DFT results

GeSiO4 in I41md, -1% biaxial strain in the (001) plane by GGA-PBEsol => calculated lowest direct bandgap 3.130 eV
thorium platinum silicide (ThPt2Si2) in #139 by LDA => cell volume per atom 17.4 Å^3/atom
tungsten molybdenum sulfide (WMoS4) in #6 by LDA => calculated electronic band gap 0.76 eV; vs observed: WMoS4 (alloy, P63/mmc): band gap 1.4 eV (photoluminescence at ambient conditions)
SrFeCO2 in #123, -4.5% axial strain along [001] at fixed cross-section by PW91+U => net magnetic moment μ 0.40 μB per atom
Sc3AlN4 in P21/m, -3.6% biaxial strain in the (001) plane by PET-MAD-S 1.6 (machine-learned potential) => strain-induced change in total energy 47.62 meV per atom, average of the two in-plane principal stresses (tension taken as positive) -21.38 GPa
titanium silicide (Ti3Si) in #86 by r2SCAN+SOC => density of states N(E) averaged over approximately E_F ± 0.4 eV 1.049 states/eV per atom
Zr2SiGe in Immm by PET-OMAD-S (machine-learned potential) => lowest optical-branch frequency at the BZ center (negative for an imaginary mode) 96.83 cm⁻¹
NdOCl in #67 by r²SCAN (remark: doubtful) => hole conductivity effective mass (directional harmonic mean) 5.094 m0
manganese cobalt nickel boride (MnCo2NiB2) in #8 by GGA-PBE => density of states N(E) averaged over approximately E_F ± 0.2 eV 0.997 states/eV per atom, spin polarization P close to the Fermi level -24.62 %, max. atomic spin moment m_s 1.852 μ_B
MgAl2PbO6 in P4/mmm, at 1.5 GPa by PET-OMat-S (machine-learned potential) => cell volume per atom 10.5 Å^3/atom
SnGeSe4 in #82, +0.75% biaxial strain parallel to (001) by HSE06@PBE => calculated lowest direct bandgap 2.201 eV
WC-type NbN in #187, -1.5% biaxial strain parallel to (0001) by r²SCAN => density of states N(E) averaged over approximately E_F ± 0.2 eV 0.079 states/eV per atom, strain-induced change in total energy 12.39 meV per atom, average of the two in-plane principal stresses (tension taken as positive) -12.18 GPa
B2PN, sheet, +1.6% uniaxial strain along a shortest lattice vector by LAK => conduction band minimum below the vacuum level 2.97 eV
tin tungsten sulfide (SnWS5) in #5, applied [010]–[100] shear of +3% by HSE06@PBE (remark: doubtful: the cells may differ in a second way, such as a distortion that only some of them made, so their differences needn't come from the stated change) => calculated electronic band gap 1.14 eV
HfZrC2 in Imma by PET-OMat-S (machine-learned potential) => relative energy vs. R-3m ordering 0.989 meV per atom
TaAsCl in #160 by r²SCAN => calculated electronic band gap 0.00 eV
In2TeS in Fmmm, +1.2% shear strain between [100] and [010] by GGA-PBE => strain-induced change in total energy 0.143 meV per atom, shearing stress (τ) 0.084 GPa
strontium lead oxide (Sr2PbO4) in #55 by r2SCAN+D3(BJ) => m_e* 0.39 m0
MoSiC2 in P3m1 by PET-OMat-S (machine-learned potential) => Hill-averaged shear modulus G_H 65.72 GPa, VRH Young's modulus 178.2 GPa, elastic stiffness c11 298.4 GPa, elastic stiffness c12 148.5 GPa, elastic stiffness c13 142.9 GPa, elastic stiffness c33 398.9 GPa
K4MnAuO5 in Cmcm by PBE+U => max. atomic spin moment m_s 3.770 μ_B
Be2Ir4GaAl in R-3m, -0.8% biaxial strain in the (0001) plane by r²SCAN => cell volume per atom 12.2 Å^3/atom
hafnium titanium selenide (Hf3TiSe8) in #12 by LDA => calculated electronic band gap 0.00 eV
A15 Ti3Au, +2% biaxial strain parallel to (001) by revTPSS => density of states N(E) averaged over approximately E_F ± 0.2 eV 1.034 states/eV per atom
W4S5Se3 in #8, Cm chemical order, 55% hetero-pairs by LAK (remark: doubtful: it includes the strain energy of another functional's geometry) => energy relative to the Cm ordering with 45% unlike pairs -4.445 meV per atom